Computed values

[PBEsol] Zn5Al2S8 (space group I-4m2): elastic stiffness coefficient c13 = 52.04 GPa, elastic stiffness coefficient c33 = 89.12 GPa, elastic stiffness coefficient c44 = 46.21 GPa, Poisson's ratio νH in the Hill approximation = 0.285, polycrystalline P-wave velocity = 5.455 km s⁻¹, polycrystalline transverse sound velocity = 2.993 km s⁻¹
[PET-OMAD-S (machine-learned potential)] tetragonal HfV3P2 (space group I4mm), -0.75% isotropic strain within the (110) plane (remark: without LO-TO splitting): highest phonon wavenumber at q = 0 (without LO–TO splitting) = 428 cm-1
[r2SCAN] Cd3Hg3Se5Te (space group P3m1), -1% biaxial strain in the (10-10) plane: calculated band gap Eg = 0.00 eV
[r2SCAN] monoclinic In3Ga2P2As3 (space group C2): me* = 0.05 m_0
[PBEsol] HfTiV4Mn6 (space group I4/mmm): ΔEf = -0.27 eV/atom
[r2SCAN+rVV10] tetragonal MgPd5Al4 (space group P4/mmm): cell volume per atom = 14.4 A^3/atom
[PBEsol] cubic Li7Zn (space group Fm-3m): density of states within about 0.2 eV of the Fermi energy = 0.481 states/eV per atom
[r2SCAN] rhombohedral Sr2Y (space group R-3m), fixed Sr2Ca cell: phonon resistivity ρph perpendicular to c at T = 300 K = 186.8 micro-ohm cm, phonon-induced electrical resistivity in the c direction at 300 K = 130.2 micro-ohm cm, electron-phonon coupling strength λ = 0.835, electron mean free path at 300 K = 1.700 nm
[HSE06] antiperovskite Mg3NAs (space group Pm-3m): calculated min. direct gap = 2.316 eV
[r2SCAN+D4+SOC] monoclinic Ga2In2Te5Se (space group Cm): me* = 0.12 m_0
[WC] InGa (space group P4/mmm) (remark: doubtful): Fermi-surface average of vF = 14.58 10⁵ m/s
[WC] WC-type zirconium monotelluride: density of states within about 0.2 eV of the Fermi energy = 0.169 states/eV per atom, Fermi-surface average of vF = 2.685 10⁵ m/s
[PBEsol] tetragonal hafnium oxide, -3.6% isotropic strain within the (001) plane (remark: without LO-TO splitting): highest phonon wavenumber at q = 0 (without LO–TO splitting) = 750 cm-1; vs observed: unstrained HfO2 (monoclinic, P21/c): highest zone-centre phonon 774 cm⁻¹ (highest Raman-active mode, Raman spectroscopy)
[PET-OMAD-S (machine-learned potential)] CuInTe2 (space group I-42d): elastic stiffness coefficient c44 = 25.79 GPa, highest Γ-point phonon frequency of the simulation cell = 181.5 cm-1, Poisson's ratio νH in the Hill approximation = 0.333, polycrystalline P-wave velocity = 3.467 km s⁻¹, polycrystalline transverse sound velocity = 1.735 km s⁻¹, Debye temperature from elastic constants = 187.0 K; vs observed: Poisson's ratio 0.313, longitudinal speed of sound 3.52 km/s (at room temperature, by ultrasonic pulse-echo, on a polycrystal), transverse speed of sound 1.85 km/s (at room temperature, by ultrasonic pulse-echo, on a polycrystal), Debye temperature 195 K (calorimetric, specific heat)
[GW (G₀W₀@PBEsol)] hexagonal lithium phosphide (space group P63/mmc): calculated min. direct gap = 2.948 eV
[r2SCAN] monoclinic La2Ag2O5 (space group C2/m) (remark: without LO-TO splitting): highest phonon wavenumber at q = 0 (without LO–TO splitting) = 556 cm-1
[PBEsol] LaIrH6 (space group R-3m): frequency of the lowest Γ-point optical mode (negative values denote imaginary frequencies) = 72.43 cm-1, average ε∞ = 7.382, mean long-wavelength refractive index = 2.717, optical anisotropy Δn (ne − no) = 0.002
[r2SCAN] monoclinic In2C3N6 (space group C2/m): frequency of the lowest Γ-point optical mode (negative values denote imaginary frequencies) = 73.73 cm-1, average ε∞ = 4.916, mean long-wavelength refractive index = 2.217
[r2SCAN] orthorhombic PbSi3CGe3 (space group Pmm2), +2.4% isotropic strain within the (100) plane: longest C–neighbour distance in the first coordination sphere = 1.921 Å, relative change in the (100) interplanar spacing = -0.924 %
[LDA] tetragonal Ba4GeP (space group P4/mmm): ΔEf = -0.69 eV/atom
[LDA (VWN)] monoclinic Cu10SnGe (space group C2/m), at p = 3 GPa: density of states within about 0.4 eV of the Fermi energy = 0.285 states/eV per atom
[HSE06] alpha-W2C (space group P-3m1): ΔEf = 0.05 eV/atom; vs observed: formation enthalpy -26.4 kJ/mol (298 K)
[r2SCAN] Au2CuPSe4 (space group I-4): ΔEf = -0.02 eV/atom
[HSE06] trigonal Zr3Ta2AlC2 (space group P3m1) (remark: doubtful: it includes the strain energy of another functional's geometry): ΔEf = -0.57 eV/atom
[r2SCAN] trigonal SrSnWO6 (space group P312) (remark: doubtful): hole effective mass mh* harmonically averaged over directions = 6.044 m_0
[HSE06] LuAlNb2O8 (space group Cm): calculated min. direct gap = 5.170 eV
[PET-OMat-S (machine-learned potential)] trigonal Ti6O (space group P-31m), +3.6% [0001] uniaxial strain, lateral dimensions fixed: frequency of the lowest Γ-point optical mode (negative values denote imaginary frequencies) = 143.2 cm-1
[HSE06] trigonal Al3P2As (space group P3m1), +2.25% isotropic strain within the (0001) plane: calculated min. direct gap = 2.944 eV
[HSE06] tetragonal Ta2MoPd (space group P4/mmm): calculated band gap Eg = 0.00 eV
[r2SCAN] tetragonal Ag2Pt3Zn (space group P4/mmm): frequency of the lowest Γ-point optical mode (negative values denote imaginary frequencies) = 48.65 cm-1
[r2SCAN] rhombohedral Sc2Co3Ga (space group R-3m), at p = 2.5 GPa: cell volume per atom = 13.6 A^3/atom
[LDA] rhombohedral RbAu3Si (space group R3m), +1.5% isotropic strain within the (11-20) plane: cell volume per atom = 22.4 A^3/atom